DFT results

| crystal | space group | case | measured | theory | result |
|---|---|---|---|---|---|
| In5P2As3 | C2 | - | In5P2As3 (alloy, F-43m): band gap 0.79 eV (film, 77 K, photoluminescence) | HSE06 | calculated largest eigenvalue gap in the neighborhood of the Fermi level 0.753 eV; calculated energy gap between occupied and unoccupied states 0.753 eV |
| PtPdIn | C2/m | (010) surface plane, thickness t = 6.2 Å | - | r2SCAN | surface energy σ 1.42 J m-2 |